Calculated properties

| crystal | symmetry | case | functional | remark | result | experimental value |
|---|---|---|---|---|---|---|
| ordered Sn0.25Si0.25Ge0.5 | R3m | +1.5% isotropic strain within the (0001) plane | GAM | - | volume 27.3 Å³/atom | - |
| Th2As2Se | P-3m1 | - | LDA+SOC | without LO-TO splitting | highest zone-center phonon frequency 182 cm-1 | - |
| CoSnF6 | R-3 | - | DFT-HSE06 | doubtful: it includes the strain energy of another functional's geometry | formation energy -2.60 eV/atom | - |
| TlTeH | P-1 | - | r²SCAN+rVV10 | doubtful: it relaxed to a cell whose proportions differ from the given one's by over 8% | mean electron effective mass 0.31 m_e | - |
| In2Ga4PAs5 | Pmm2 | uniaxial [001] strain of -1.2% | evGW0@PBEsol | - | calculated smallest direct gap 0.997 eV | - |
| Cd4SnSe5 | I4/mmm | uniaxial [110] strain of +1% | DFT-r2SCAN | without LO-TO splitting | highest zone-center phonon frequency 166 cm-1 | - |
| ordered Fe3Sn0.5Si0.5 | P4/mmm | - | PBEsol+SOC | - | net magnetic moment 1.38 μB/atom | - |
| Ga3NPAs | Cm | - | DFT-PBEsol | - | volume 17.5 Å³/atom | - |
| NiAs-type AlAs | P63/mmc | - | vdW-DF3-opt1 | - | volume 18.2 Å³/atom | AlAs (F-43m): volume 22.67 Å³/atom (diffraction) |
| Mn5Hg3S8 | P3m1 | - | PBEsol+SOC | not the ground state | density of states within about 0.4 eV of the Fermi level 0.170 states/eV per atom; largest spin moment on one atom 4.367 μB; largest orbital moment on one atom, in size 0.003 μB | - |
| RbCsO | F-43m | - | DFT (LDA) | - | calculated smallest direct gap 2.187 eV | - |
| Hf2RuAu | Fm-3m | - | WC+SOC | - | density of states within about 0.2 eV of the Fermi level 0.805 states/eV per atom; mean Fermi velocity 4.605 10⁵ m/s | - |
| La2ScAg3 | P4/mmm | - | DFT-PBEsol | - | density of states within about 0.2 eV of the Fermi level 1.056 states/eV per atom; Drude plasma energy (mean over directions) 4.471 eV; Drude plasma energy (in the basal plane) 4.958 eV; Drude plasma energy (along c) 3.286 eV; resistivity times mean free path, ρλ (mean over directions) 11.14 10⁻¹⁶ Ω m²; resistivity times mean free path, ρλ (in the basal plane) 9.402 10⁻¹⁶ Ω m² | - |
| B2NP | I-42d | uniaxial [100] strain of -1% | DFT-PBEsol | - | energy relative to the unstrained cell 1.227 meV/atom; uniaxial stress, positive in tension -4.443 GPa | - |
| Ga2AlAsSb2 | P3m1 | - | DFT-r2SCAN | - | lattice constant a 4.246 Å; lattice constant c 10.38 Å; density 4.967 g/cm³; mean distance to the nearest neighbour 2.559 Å | - |
| MoCo3 | Pm-3m | - | PBEsol+SOC | - | density of states within about 0.4 eV of the Fermi level 0.988 states/eV per atom; largest spin moment on one atom 0.230 μB; largest orbital moment on one atom, in size 0.008 μB | - |
| AlB2-type CrB2 | - | +1.5% isotropic strain within the (11-20) plane | SOGGA | - | lowest optical phonon at the zone centre (negative if imaginary) 414.3 cm⁻¹ | - |
| Zr6Ga2Al | P-62m | - | DFT-PBEsol | - | volume 20.3 Å³/atom | - |
| CsAgH3 | I4/mmm | - | DFT-HSE06 | - | bulk modulus 10 GPa | - |
| Ni3Sn | P63/mmc | - | r²SCAN+SOC | - | volume 12.5 Å³/atom | volume 12.89 Å³/atom (diffraction) |
| AgGa4AlSe8 | P-42m | - | DFT-HSE06 | - | formation energy -0.71 eV/atom | - |
| BaSrHgAs2 | Cmc21 | at the lattice parameters of BaSrHgP2 | MS-B86bl | - | calculated band gap 0.37 eV | - |
| In3GaSe3S | Cm | uniaxial [001] strain of +0.5% | DFT (LDA) | - | energy relative to the unstrained cell 0.140 meV/atom; uniaxial stress, positive in tension 0.340 GPa | - |
| LaPdSi | P-6m2 | - | MACE-MPA-0 (machine-learned potential) | - | volume 22.6 Å³/atom | - |
| ordered Al0.5In0.5N | Pmc21 | - | DFT-PBEsol | - | calculated smallest direct gap 1.336 eV | Al0.5In0.5N (alloy, wurtzite, P63mc): optical gap 2.56 eV (film, sputtered on sapphire, degenerate n-type 10^20-10^21 cm-3, Burstein-Moss shifted) |
| CaHfP | P4/nmm | - | OFR2 | - | density of states within about 0.2 eV of the Fermi level 0.311 states/eV per atom | - |
| LuCuNO | P4/mmm | - | PET-OMat-S (machine-learned potential) | without LO-TO splitting | highest zone-center phonon frequency 570 cm-1 | - |
| ordered Sn0.1Ge0.3Si0.6 | R3m | - | DFT-r2SCAN | without LO-TO splitting | highest zone-center phonon frequency 481 cm-1 | - |
| Ta2HfC2Si | I4mm | - | r²SCAN+SOC | - | volume 14.5 Å³/atom | - |
| Hf8Rh2AgAu | I4/mmm | - | PET-MAD-S 1.6 (machine-learned potential) | without LO-TO splitting | highest zone-center phonon frequency 164 cm-1 | - |
| WCu2Ni | I4/mmm | - | DFT-PBEsol | without LO-TO splitting | highest zone-center phonon frequency 266 cm-1 | - |
| Nb3TiC2N2 | Pmm2 | - | r²SCAN+SOC | - | density of states within about 0.2 eV of the Fermi level 0.352 states/eV per atom | - |